Computed values

Compound	Symmetry	Case	Method	Remark	Volume [Å³ per atom]	experiment
SrAuIn2Ge	I4mm	-	PET-OMat-S (machine-learned potential)	-	25.4	-
rhombohedral BZO	No. 148	-	r2SCAN+D3(BJ)-ATM	-	16.3	BaZrO3 (Pm-3m): volume 14.73 Å³/atom (diffraction)
tetragonal ZrTiAg	No. 107	ε_[100] = +2%, uniaxial	rev-vdW-DF2	-	19.0	-
cubic Y3AlN	No. 221	-	PET-OMAD-S (machine-learned potential)	-	21.1	-
monoclinic MgAgInGa	No. 8	-	r2SCAN meta-GGA	-	20.9	-
tetragonal CuGaCl4	No. 82	-	MACE-MPA-0 (machine-learned potential)	-	29.2	CuGaCl4 (P-42c): volume 24.90 Å³/atom (288 K, diffraction)
Sc2ZnC	P63/mmc	-	BEEF-vdW	-	17.6	-
scheelite-type ScVO4	I41/a	+0.75% biaxial strain in the (001) plane	WC	-	10.4	unstrained ScVO4 (I41/amd): volume 11.72 Å³/atom (diffraction)
monoclinic mercuric sulfide	No. 5	-	rVV10	-	25.1	HgS (F-43m): volume 25.05 Å³/atom (diffraction)
L12 ZrPt3	-	-	r2SCAN meta-GGA	-	16.3	volume 15.88 Å³/atom (diffraction)
trigonal HgMg3Se3Te	No. 156	-	SOGGA	-	28.0	-
KNbF6	Fm-3m	-	HSE06 hybrid DFT	-	23.7	KNbF6 (P-4c2): volume 16.85 Å³/atom (diffraction)
cubic Na2TiTeO6	No. 225	-	r2SCAN meta-GGA	-	11.3	-
tetragonal Sc2RhAu	No. 123	-	r2SCAN-L	-	18.2	-
orthorhombic silyl bromide	No. 36	-	MACE-MPA-0+D3(BJ) (machine-learned potential)	-	17.1	-
Ti3Ir2NiZnAl2	Amm2	-	r2SCAN+SOC	-	14.6	-
InSb3STeSe4	Cm	-	r2SCAN+D3(BJ)-ATM	-	28.1	-
trigonal WMoS3Se	No. 156	at 1 gigapascals	r2SCAN+rVV10	-	18.3	-
orthorhombic MgZn3O4	No. 65	ε_[100] = -1.6%, uniaxial	DFT (PBEsol)	-	9.6	-
hexagonal ScAuGe	No. 186	ε_[11-20] = -1%, uniaxial	DFT (PBEsol)	-	18.1	unstrained ScAuGe (P63mc): volume 18.34 Å³/atom (diffraction)
MgZn3SSe3	P3m1	-	PET-MAD-S 1.6 (machine-learned potential)	-	22.8	-
orthorhombic HfIrCu	No. 63	-	AM05	-	15.7	-
tetragonal BaCa3O4	No. 123	-	DFT (PBEsol)	-	15.7	-
trigonal InGa7Se6S2	No. 156	ε_[11-20] = +1%, uniaxial	HSE06+D3(BJ)	-	23.5	-
WMo2	P-1	-3% biaxial strain in the (010) plane	HISS	-	15.0	-
Ba2AlNbO6	P4/mmm	-	r2SCAN meta-GGA	-	12.9	-
trigonal GeBi4STe6	No. 164	-	DFT-LDA	-	30.3	-
cubic TaCr2	No. 227	+2.25% biaxial strain parallel to (111)	PET-OMat-S (machine-learned potential)	-	14.2	unstrained TaCr2 (P63/mmc): volume 14.11 Å³/atom (diffraction)
tetragonal YHfCu4	No. 123	-	r2SCAN+SOC	-	16.1	-
Heusler MnFe2Si	-	-0.8% biaxial strain parallel to (110)	HSE06 hybrid DFT	doubtful	12.8	unstrained MnFe2Si (Fm-3m): volume 10.92 Å³/atom (diffraction)
hexagonal ScMnPb	No. 194	-	DFT (PBEsol)	-	19.1	-
CsYSTe	R3m	-	DFT (PBEsol)	-	32.5	-